Simulation summary

Crystal & Space group & System & experiment & Method & Remark & Result \\
\hline
Al2SeS & #160 & neutral Se-on-S antisite (Se_{S}), 28-site supercell, all Δμ = 0 relative to the elemental phases & - & PET-MAD-S 1.6+D3(BJ) (machine-learned potential) & - & E_form 0.46 eV \\
InGaSSe & #160 & - & - & PBE+D3(BJ) & without LO-TO splitting & highest phonon wavenumber at q = 0 (without LO–TO splitting) 295 cm⁻¹ \\
Ni3Sn2Bi2 & C2/m & (001) surface, 10.5 Å film & - & PBEsol & - & E_surf 0.63 J m-2 \\
Zn2SSe & P-4m2 & under +3% of biaxial strain in the (001) plane & - & optB86b-vdW & - & calculated width of the largest electronic gap close to EF 1.237 eV; calculated E_gap (HOMO-LUMO) 1.237 eV \\
SnGeSi & #8 & (010) face, d_slab = 4.2 Å, hydrogen termination & - & PBE & - & IP 5.00 eV \\
fct CoPt & - & (110) face, film thickness 5.6 Å & - & PBEsol & - & net magnetization 1.19 μB per atom \\
hcp nickel & - & (0001) face, film thickness 14.3 Å & Ni (Fm-3m): mean surface energy 2.28 J/m² (solid-vapor surface) & PBE & - & E_surf 1.84 J m-2 \\
SiSn & #25 & As atom occupying a Sn lattice site (As_{Sn}) (site 3 of 4), As doping level: 25% & - & LDA & doubtful & total spin magnetic moment of the cell 0.005 μ_B; maximum spin magnetic moment on a single atom 0.002 μ_B \\
Ti8Si7Ge & C2/m & Ga substituting for Si (site 3 of 4), 1 in 14 & - & PBEsol & - & substitution energy 0.26 eV \\
NiPd3AgCuIn2 & #6 & - & - & AM05 & doubtful: it includes the strain energy of another functional's geometry & excess enthalpy over a mechanical mixture of Pm Ni4AgCuIn2 and Pm Pd4AgCuIn2 11.78 meV per atom \\
SnGeSSe & Pmc21 & sheet, 1 layer & - & LDA & doubtful & IP 4.79 eV \\
FeB-type TiSi & Pnma & (100) surface, 6.5 Å film & - & PBE & doubtful & average DOS within approximately ±0.2 eV of the Fermi level 0.587 states/eV per atom \\
InGaPSb & #156 & - & - & PBEsol & doubtful & average vF 3.644 10⁵ m/s \\
Hf3Zr2N5 & #166 & neutral N monovacancy (V_{N}) (next to 6 Hf), 30-site supercell, all Δμ = 0 relative to the elemental phases & - & PBE & doubtful & E_form 3.26 eV \\
SrCo2As2 & #139 & (101) face, film thickness 3.8 Å & - & CHGNet 0.3.0 (machine-learned potential) & - & E_surf 0.83 J m-2 \\
beta-gallium(II) sulfide & #194 & 2D sheet, 3 ML & - & MACE-MPA-0+D3(BJ) (machine-learned potential) & - & cleavage energy Ecl 0.33 J m-2 \\
WRuO4 & #65 & (100) face, film thickness 3.4 Å & - & PBE & - & E_surf 1.90 J m-2 \\
AuCuSnBi & #156 & - & - & PBEsol & - & calculated band gap Eg 0.00 eV \\
Mo6C5 & C2/m & (110) surface, 8.9 Å film & - & PBE & - & calculated band gap Eg 0.00 eV \\
w-boron nitride & - & (11-20) face, film thickness 7.7 Å & - & HSE06@PBE & - & IP 7.54 eV \\
β-InSe & P63/mmc & neutral In vacancy, under +1.5% of biaxial strain in the (0001) plane, 32-atom cell, In-rich & - & MACE-MPA-0+D3(BJ) (machine-learned potential) & - & E_form 2.17 eV \\
Ti2NbVO8 & #21 & - & - & PET-OMat-S (machine-learned potential) & - & shear modulus (VRH average) 42.80 GPa; Hill Young's modulus EH 118.5 GPa; highest phonon frequency at q = 0 for the cell used in the calculation 779.9 cm⁻¹; excess enthalpy over a mechanical mixture of I-4m2 TiVO4 and I-4m2 TiNbO4 -97.07 meV per atom; isotropic Poisson ratio (VRH) 0.384; aggregate compressional wave velocity VP 7.427 km s⁻¹ \\
NaLiGe2Ta2O10 & C2 & - & - & PBEsol & - & V/N 12.5 Å³/atom \\
Pt3PdGe2Si2 & Pm & - & - & optB88-vdW & - & average DOS within approximately ±0.4 eV of the Fermi level 0.270 states/eV per atom \\
WMoSi4 & #12 & (110) face, film thickness 8.9 Å & - & PBEsol & - & vacuum work function 5.05 eV \\
Sb4S3Se3 & Pmc21 & sheet, 1 layer & - & HSE06@PBE & doubtful & electron affinity χ 4.19 eV \\
WVS2Se2 & #156 & - & - & rev-vdW-DF2 & - & average DOS within approximately ±0.4 eV of the Fermi level 0.326 states/eV per atom; near-EF spin polarization -16.09 %; maximum spin magnetic moment on a single atom 0.717 μ_B \\
SnGe2SeTe2 & P3m1 & In substituting for Ge (next to 6 Te), 1 in 8 & - & r²SCAN & doubtful: it includes the strain energy of another functional's geometry & substitution energy -0.42 eV \\
K4Br3Cl & #229 & O atom occupying a Br lattice site (O_{Br}), 1 of 12 replaced & - & r2SCAN0 & doubtful & calculated width of the largest electronic gap close to EF 4.959 eV \\
Na3Cl2Br & I4/mmm & (110) surface, 8.6 Å film & - & r2SCAN+D3(BJ) & doubtful: it includes the strain energy of another functional's geometry & E_surf 0.27 J m-2 \\
orthorhombic PdS2 & Pbca & - & volume 18.99 Å³/atom (diffraction) & rev-vdW-DF2 & - & V/N 18.9 Å³/atom \\
rock-salt yttrium bismuthide & #225 & - & - & PBEsol & - & average DOS within approximately ±0.2 eV of the Fermi level 0.153 states/eV per atom; average vF 7.022 10⁵ m/s \\